According to DFT-HSE06, Ti2Cs6O7 (P21/c, No. 14) has a theoretical Eg of 4.8 eV.
At the DFT-r2SCAN level, Sn6InZnCo12MnZr7 (F-43m, No. 216) shows a theoretical Eg of 0.0 eV.
At the DFT-r2SCAN level, CdTeO3 (cadmium tellurite) (Pbca, No. 61) shows a theoretical Eg of 2.7 eV. Measurements on CdTeO3 (phase not stated) find a band gap of 3.9 eV (direct).
According to DFT-r2SCAN, CuIr4 (R-3m, No. 166) has a theoretical Eg of 0.0 eV.
According to r²SCANh, LiZnTaO4 (Imma) has a theoretical Eg of 3.6 eV.
At the DFT-HSE06 level, Cr2AlGa2La3O12 (I41/acd, No. 142) shows a theoretical Eg of 4.5 eV.
According to TASK, Ag3GeF7 (Cm, No. 8) has a theoretical Eg of 2.3 eV.
According to GW (G0W0@r²SCAN), GeSi2H4 (P21/c, No. 14) (start: r²SCAN) has a theoretical Eg of 3.2 eV.
According to DFT-HSE06, InP2N4 (P-62m, No. 189) has a theoretical Eg of 4.1 eV.
At the DFT-HSE06 level, HfPo2O6 (Immm, No. 71) shows a theoretical Eg of 3.3 eV.
According to DFT-r2SCAN, Ir2Os2ThSrB4 (F222, No. 22) has a theoretical Eg of 0.0 eV.
At the DD-r²SCANH with spin-orbit coupling level, ZrThSe6 (Pm, No. 6) shows a theoretical Eg of 1.7 eV.
At the TASK level, CuAlTe2 (copper aluminium ditelluride) (I-42d, No. 122) shows a theoretical Eg of 2.3 eV. When it is measured, the band gap is 2.06 eV.
At the DFT-r2SCAN level, PtSnO4 (C2/m) shows a theoretical Eg of 1.7 eV.
According to DFT-HSE06, PtSbAs (Pca21, No. 29) has a theoretical Eg of 0.4 eV.
According to DFT-r2SCAN, Na3AgMgTeO6 (C2) has a theoretical Eg of 1.4 eV.
At the DFT-HSE06 level, Al9Bi2Sb9 (R3m) shows a theoretical Eg of 0.8 eV.
According to G0W0 with spin-orbit coupling, ZnGa2GeN4 (Pc) has a theoretical Eg of 3.2 eV. Experimentally, ZnGa2GeN4 (alloy, P63mc) has a band gap of 3.02 eV.
At the an optimally tuned hybrid with spin-orbit coupling level, zinc-blende ZnS shows a theoretical Eg of 3.9 eV. Experiment gives ZnS (F-43m) a band gap of 3.84 eV (β, zincblende).
At the DFT-HSE06 level, LiVO3 (lithium metavanadate) (R3c, No. 161) shows a theoretical Eg of 3.8 eV. When LiVO3 (C2/c) is measured, the band gap is 3.1 eV (powder, 295 K, diffuse reflectance).
At the r²SCAN+U level, SnTi3Cu4Na8O16 (P-1, No. 2) shows a theoretical Eg of 1.7 eV.
At the r²SCAN+U level, VPtO4 (Pmc21, No. 26) shows a theoretical Eg of 0.5 eV.
According to r²SCAN+rVV10, NF3 (trifluoramine) (Pa-3, No. 205) has a theoretical Eg of 7.4 eV.
According to DFT-HSE06, Li2Ba3ZrP4O16 (P-3, No. 147) has a theoretical Eg of 5.5 eV.
According to DFT-r2SCAN, AlTi4SiN2 (P-6m2, No. 187) has a theoretical Eg of 0.0 eV.
At the DD-RSH-CAM with spin-orbit coupling level, Al2GaCu3O6 (P-3m1, No. 164) shows a theoretical Eg of 3.8 eV.
At the DFT-HSE06 level, PtNa2 (Pn-3m, No. 224) shows a theoretical Eg of 1.4 eV.
At the DFT-HSE06 level, GaHgCsTe3 (C2/c, No. 15) shows a theoretical Eg of 1.6 eV.
At the HSE06+D3 level, NiPS (Pbcn, No. 60) shows a theoretical Eg of 1.8 eV.
At the DFT-r2SCAN level, TlRhNbLi (F-43m, No. 216) shows a theoretical Eg of 1.0 eV.
According to DFT-HSE06, CuSbTe2 (copper antimony ditelluride) (Pnma, No. 62) has a theoretical Eg of 0.8 eV.
At the DFT-HSE06 level, MgZr2Te3 (R-3m) shows a theoretical Eg of 0.0 eV.